Compound & Space group & System & Theory & Remark & Result & measured \\
\hline
Ruddlesden-Popper Sr2TiO4 & I4/mmm & - & vdW-DF2 & - & unit cell dimension a 3.967 Å; unit-cell parameter c 12.874 Å & a = 3.886, c = 12.597 Å (K2NiF4 type) \\
SnCoTi & F-43m & - & DFT (PBEsol) & - & spin magnetic moment of Ti 0.20 Bohr magnetons; spin magnetic moment of Co 0.27 Bohr magnetons & - \\
vanadium(III) chloride (VCl$_{3}$) & R-3 & - & PBE+U & - & net magnetic moment μ 0.50 μ_B/atom & - \\
chalcopyrite-type zinc germanium phosphide & - & - & r2SCAN+rVV10 & the highest of several in any direction & LO(Γ) frequency 406 cm^-1 & - \\
orthorhombic yttrium orthoferrite & - & structure from r2SCAN with a Hubbard U correction & CAM-B3LYP & - & calculated lowest direct bandgap 6.74 eV & band gap = 2.6 eV (n-type electrode) \\
rock salt potassium bromide & Fm-3m & - & RPBE & - & formation energy from the elements -1.76 eV/atom & formation enthalpy = -94.12 kcal/mol, or -2.041 eV/atom (NaCl type, 298 K) \\
1T-titanium ditelluride & - & - & vdW-DF2 & - & unit cell dimension a 3.969 Å; unit-cell parameter c 6.935 Å & a = 3.777, c = 6.498 Å (diffraction structure refinement) \\
cubic Laves phase Cr$_{2}$Nb & - & - & revPBE+D3 & - & compression modulus 248 GPa & bulk modulus = 229.4 GPa (experiment quoted from Chu et al. 1995) \\